Computed values

* NiPdPtFe (R3m), (10-10) biaxial strain, ε∥ = +2%, ε⊥ = 0: DFT-PBEsol density of electronic states g(E) within roughly 0.2 eV on either side of the Fermi level 1.025 states/eV per atom, average electron speed at the Fermi level 3.399 10⁵ m/s, near-EF spin polarization -52.19 %, maximum site-projected spin moment 2.884 μ_B, energy relative to the unstrained structure 15.55 meV atom⁻¹, mean biaxial stress (tension positive) 9.136 GPa
* vacancy-ordered double perovskite Cs2PbCl6 (Fm-3m), +1.5% uniaxial strain along [111]: DFT-PBE atomic volume 35.5 Å3/atom; vs lab value: unstrained Cs2PbCl6 (Fm-3m): volume = 31.39 Å³/atom (diffraction)
* hexagonal close-packed iridium: vdW-DF (remark: doubtful) average electron speed at the Fermi level 4.858 10⁵ m/s
* Al2PCl2Br (P2/m), sheared by +1.5% between the [001] and [010] axes: PBE+D3(BJ) (remark: doubtful: the cell may not be fully relaxed) static dielectric constant 5.7
* GaInY2O6 (P-6m2), under an applied pressure of 16 GPa: DFT-PBEsol atomic volume 12.1 Å3/atom
* ilmenite-type LiNbO3 (R-3): GW (G0W0@PBE) theoretical band gap Eg 5.74 eV; vs lab value: LiNbO3 (R3c): band gap = 4.19 eV (ultraviolet reflectivity)
* Pd (Fm-3m): EAM (force field) bulk modulus B 196 GPa; vs lab value: bulk modulus = 180.8 GPa (298 K, isothermal)
* In3AlGa2Se6, sheet, +1.2% biaxial strain in its plane: HSE06@PBE (remark: doubtful) electron affinity (EA) 4.17 eV
* In3ScO6 (R3): DFT-PBEsol (remark: doubtful) hole effective mass (harmonic mean over directions) 1.905 mₑ
* Al2SeS (R3m): DFT-r2SCAN (remark: doubtful: it includes the strain energy of another functional's geometry) E_f -0.92 eV/atom
* copper(II) chloride (P-3m1): r2SCAN+D3(BJ) total magnetic moment per atom 0.33 μ_B/atom
* In3GaTe2S2 (P3m1), -0.75% biaxial strain in the (0001) plane: r2SCAN+D3(BJ) atomic volume 29.4 Å3/atom
* trigonal selenium (P3121): PBE+D3(BJ) (remark: doubtful: it relaxed to a cell whose proportions differ from the given one's by over 8%) minimum optical phonon frequency ω_min at the Γ point (imaginary modes negative) 125.6 cm-1
* Cr6W6B (Fd-3m): DFT-PBE a-axis lattice constant 11.17 Å
* tungsten phosphide (P-6m2), under an applied pressure of 2.5 GPa: LAK density of electronic states g(E) within roughly 0.2 eV on either side of the Fermi level 0.357 states/eV per atom, average electron speed at the Fermi level 7.077 10⁵ m/s
* bismuth monotelluride (R-3m): PBE+D3(BJ) E_f -0.10 eV/atom; vs lab value: BiTe (P-3m1): formation enthalpy = -34 kJ/mol, or -0.1762 eV/atom (298 K, EMF of concentration cells)
* Sn5Si (P-3m1): PET-MAD-S 1.6 (machine-learned potential) bulk modulus B 44 GPa
* InGa3Te4 (P3m1): DFT-HSE06 theoretical band gap Eg 0.90 eV
* RuIr (P4/mmm): revPBE minimum optical phonon frequency ω_min at the Γ point (imaginary modes negative) 137.4 cm-1
* MoSSe, sheet: DFT-PBE theoretical band gap Eg 1.50 eV
* Cd3BeS2Se2 (P3m1), biaxially strained by -0.5% in the (11-20) plane: GLLB-SC average electron effective mass 0.18 mₑ
* YSc2In3N6 (Cm): DFT-PBE (remark: doubtful) hole effective mass (harmonic mean over directions) 0.806 mₑ
* Cd2PtLi (Fm-3m), keeping the LiPtIn2 lattice: DFT-r2SCAN density of electronic states g(E) within roughly 0.2 eV on either side of the Fermi level 0.314 states/eV per atom, average electron speed at the Fermi level 10.65 10⁵ m/s
* Ga3P2As (Cm), ordered variant in Imm2: DFT-PBEsol atomic volume 20.9 Å3/atom